DFT results

Within HSE06 hybrid DFT, Cr2Se3 (chromium(III) selenide) [R-3c, no. 167] is found to have a largest atomic spin magnetic moment of 3.153 Bohr magnetons. As measured, Cr2Se3 (R-3) has an ordered moment of 2.6 μB (for Cr, 6.5 K, quoted from the magnetic structure study of Adachi et al.).

Within r²SCAN+D3(BJ)-ATM, VSe2 [R3m] is found to have a largest atomic spin magnetic moment of 1.107 Bohr magnetons.

ZrMn2O6 [P-31m, no. 162] (at 10 GPa) was studied in r²SCAN0 (remark: not the ground state), where its largest atomic spin magnetic moment equals 2.900 Bohr magnetons.

Within PBEsol+SOC, MoCl3 (molybdenum trichloride) [R-3c, no. 167] (remark: not the ground state) is found to have a largest atomic spin magnetic moment of 2.436 Bohr magnetons and a magnitude of the largest atomic orbital magnetic moment of 0.053 Bohr magnetons.

Within AM05, SrTiF5 [C2/c] is found to have a largest atomic spin magnetic moment of 0.922 Bohr magnetons.

MnScAlS2Se2 [P1, no. 1] was studied in PBEsol+SOC, where its largest atomic spin magnetic moment equals 4.247 Bohr magnetons and its magnitude of the largest atomic orbital magnetic moment equals 0.009 Bohr magnetons.

Within r2SCAN meta-GGA, TiCrNiAl [F-43m, no. 216] (+2.4% uniaxial strain along [001]) is found to have a largest atomic spin magnetic moment of 3.592 Bohr magnetons, an E_strained − E_unstrained of 2.127 meV/atom and an axial stress under uniaxial loading (tensile positive) of 2.012 GPa.

Ba2SrMn2O8 [R-3m, no. 166] (-1.5% biaxial strain in the (0001) plane) was studied in DFT (PBEsol), where its largest atomic spin magnetic moment equals 1.435 Bohr magnetons, its E_strained − E_unstrained equals 2.746 meV/atom and its mean in-plane stress (negative in compression) equals -2.040 GPa.